DFT results

crystal & space group & system & measured & method & calculated smallest direct gap [eV] \\
\hline
Al3PAs2 & P63mc & (10-10) surface, 6.9 Å film & - & HSEsol & 2.496 \\
GaInTe3 & C2 & (100) surface plane, 12.8 Å thin film & - & DFT-HSE06 & 0.737 \\
Cs2CuAuCl6 & I4/mmm & (100) surface, 3.6 Å film & - & DFT-HSE06 & 1.857 \\
Rb2LiVS4 & Fddd & - & - & DFT-HSE06 & 2.684 \\
scheelite-type WBaO4 & I4_1/a & (001) surface plane, 12.5 Å thin film & - & DFT-r2SCAN & 5.000 \\
ZrLi2F6 & P-31m & (11-20) surface plane, 7.5 Å thin film & - & HISS & 7.493 \\
AgRb2Cl7 & C2/m & (010) surface plane, 13.7 Å thin film & - & DFT-HSE06 & 1.729 \\
RbIO3 & Pmn2_1 & - & RbIO3 (R3m): optical gap = 4.0 eV (at an unstated temperature) & HISS+SOC & 4.590 \\
InSiTe3 & P-31m & freestanding sheet, 1-layer & - & evGW0@r²SCAN & 2.129 \\
HfTiS2Se2 & Pm & sheet, 1 layer & - & HSE06+D3 & 0.823 \\
GaAuMg2Se4 & I-42m & (100) surface plane, 11.9 Å thin film & - & DFT-HSE06 & 2.330 \\
Na5HCl4 & I4/mmm & (100) surface plane, 7.8 Å thin film & - & DFT-r2SCAN & 4.465 \\